| crystal | space group | case | method | remark | result | lab value |
|---|---|---|---|---|---|---|
| TiAl3N4 | Pm-3m | on the lattice of Al3InN4 | HSEsol | - | highest spin moment of any atom 0.669 μ_B | - |
| AgCrP2S6 | P2/c | +2.4% uniaxial strain along [001], other dimensions held | r2SCAN+rVV10 | not the ground state | highest spin moment of any atom 3.051 μ_B; strain energy Es 3.806 meV per atom; uniaxial stress (+ tensile, − compressive) 2.553 GPa | - |
| IrNa2F6 | P-31m, trigonal | ε_biax = -0.5% in the (0001) plane | r2SCAN+rVV10 | - | highest spin moment of any atom 0.600 μ_B | - |
| HfMn2TeO8 | Cmmm, orthorhombic | - | MS-PBEl | - | highest spin moment of any atom 2.938 μ_B | - |
| C12H14MnN4O14 | P-1, triclinic | - | DFT-HSE06 | - | highest spin moment of any atom 4.205 μ_B | - |
| C2H8CoN2O4Te2 | P2_1/c, monoclinic | P = 8 GPa | DFT-HSE06 | - | highest spin moment of any atom 2.633 μ_B | - |
| FeGeO2 | P4/nmm, tetragonal | - | DFT-HSE06 | not the ground state | highest spin moment of any atom 3.672 μ_B | - |
| O | P42/mnm | at 2 GPa | LDA+SOC | - | highest spin moment of any atom 0.801 μ_B; largest single-atom μ_orb (magnitude) 0.001 μ_B | - |
| Mn3S2Se | P6_3mc, hexagonal | - | DFT-r2SCAN | - | highest spin moment of any atom 4.492 μ_B | - |
| HfNiLa2O6 | R-3, rhombohedral | - | DFT-HSE06 | not the ground state | highest spin moment of any atom 1.749 μ_B | - |
| PtCrF6 | P-1, triclinic | - | DFT-PBEsol | doubtful | highest spin moment of any atom 2.228 μ_B | - |
| RbCrSnSe4 | P1 | - | PBE0 | - | highest spin moment of any atom 3.144 μ_B | - |
| MnCs3O4 | I-42m, tetragonal | in the unit cell of Cs3ReO4 | r2SCAN0 | - | highest spin moment of any atom 1.887 μ_B | - |
| TlMoOCl4 | C2, monoclinic | uniaxially strained by +2% along [001] | DFT-r2SCAN | - | highest spin moment of any atom 0.852 μ_B | - |
| VBaO2H | P4/mmm, tetragonal | in the unit cell of SrVO2H | DFT-HSE06 | - | highest spin moment of any atom 1.770 μ_B | - |
| CoTi3S6 | R3, rhombohedral | ordered R3 structure with 55% unlike-atom pairs | DFT-PBEsol | - | highest spin moment of any atom 1.350 μ_B; total-energy difference E − E(ordered R-3) 120.7 meV per atom | - |
| Cs2FeBrF6 | I4/mmm | spins ferromagnetic | PBEsol+SOC | - | highest spin moment of any atom 4.068 μ_B; largest single-atom μ_orb (magnitude) 0.014 μ_B | - |
| Fe2Lu2O3Se2 | I4/mmm, tetragonal | - | DFT-HSE06 | - | highest spin moment of any atom 3.209 μ_B | - |
| LaNi9Si2 | I41/amd | - | DFT-PBE | - | highest spin moment of any atom 0.000 μ_B | - |
| NiOF3 | C2/m, monoclinic | -2.4% uniaxial deformation along [010], cell otherwise fixed | DFT-HSE06 | doubtful: the run may have ended in a false, metastable or unconverged electronic or spin state | highest spin moment of any atom 1.176 μ_B | - |
| rutile VO2 | P42/mnm | spins up-down-up-down | MS-PBEl | doubtful | highest spin moment of any atom 0.762 μ_B; ΔE vs. the state converged from a ferromagnetic initial guess 162.1 meV per V atom | - |
| VNiSc2O6 | R3, rhombohedral | - | DFT-HSE06 | - | highest spin moment of any atom 1.701 μ_B | - |
| monoclinic NiNaO2 | - | ε_biax = +1.5% in the (001) plane | LDA+U | - | highest spin moment of any atom 1.087 μ_B | unstrained NiNaO2 (monoclinic Jahn-Teller distorted layered structure, C2/m): ordered moment = 1 μB (powder, for Ni, neutron diffraction) |
| CoCdMgAs2O8 | P1, triclinic | - | DFT-HSE06 | - | highest spin moment of any atom 2.731 μ_B | - |